Calculated properties

monoclinic AgCuCdGeSe2S2 (C2, monoclinic) by r²SCAN+rVV10 → volume 22.6 Å³/atom
orthorhombic intermetallic GaAl2Bi3 (Imm2, orthorhombic) by r2SCAN → volume 32.2 Å³/atom
tetragonal Cu4TiTe4 (copper titanium telluride) (I-42m, tetragonal) by BEEF-vdW → volume 25.0 Å³/atom
hcp Ir (P63/mmc) by LDA → volume 13.8 Å³/atom [expt.: Ir (Fm-3m): volume 14.15 Å³/atom (diffraction)]
rhombohedral HgGa4P4Te (R3m, rhombohedral), -2.4% biaxial strain parallel to (0001) by PET-OMat-S (machine-learned potential) → volume 22.5 Å³/atom
tetragonal CsLiZnS2 (cesium lithium zinc sulfide) (I-4m2, tetragonal) by PET-OMAD-S (machine-learned potential) → volume 22.1 Å³/atom
cubic Al4AsBi3 (P-43m, cubic) by HSE06 → volume 29.5 Å³/atom
monoclinic AsNS2F6 (C2/m, monoclinic), pressure: 0.5 GPa by r²SCAN+D3(BJ) → volume 15.0 Å³/atom